Simulation summary

monoclinic VGd2O2Se2 (#12)
functional: r2SCAN
mean atomic volume: 18.3 Å3/atom

tetragonal SnPb2Cu (#140)
functional: r2SCAN
mean atomic volume: 24.9 Å3/atom

tetragonal SnPd2Mg (#139)
functional: r2SCAN
mean atomic volume: 16.7 Å3/atom

chalcopyrite ZnSnP2 (I-42d)
functional: r2SCAN+rVV10
mean atomic volume: 22.4 Å3/atom

tetragonal Au4Ag (#87)
functional: r2SCAN
mean atomic volume: 17.5 Å3/atom

monoclinic Hf5Y2La3N10 (#12)
functional: r2SCAN
mean atomic volume: 13.8 Å3/atom

orthorhombic Al2SiO5 (#58)
functional: r2SCAN
mean atomic volume: 10.7 Å3/atom
expt.: volume = 10.69 Å³/atom (diffraction)

monoclinic BiP9 (#14)
functional: HSE06
mean atomic volume: 27.8 Å3/atom

triclinic LiB28N28 (#2)
functional: r2SCAN+D4
mean atomic volume: 8.8 Å3/atom

W4GeP3 (Pm)
functional: SCAN
mean atomic volume: 14.7 Å3/atom

monoclinic Sc2SeSCl2 (#13)
functional: r2SCAN+D4
mean atomic volume: 24.1 Å3/atom

trigonal CdAg12Ca5Te12 (#162)
functional: HSEsol
mean atomic volume: 26.4 Å3/atom

orthorhombic TlW2Nb3 (#63)
functional: r2SCAN
mean atomic volume: 18.7 Å3/atom

cubic RhMnK2H6 (#225)
functional: r2SCAN
mean atomic volume: 11.5 Å3/atom

monoclinic TiAu2MgO4 (#12)
functional: HSE06
mean atomic volume: 12.4 Å3/atom

monoclinic Al7Ti3Ge2 (#12)
functional: r2SCAN
mean atomic volume: 15.5 Å3/atom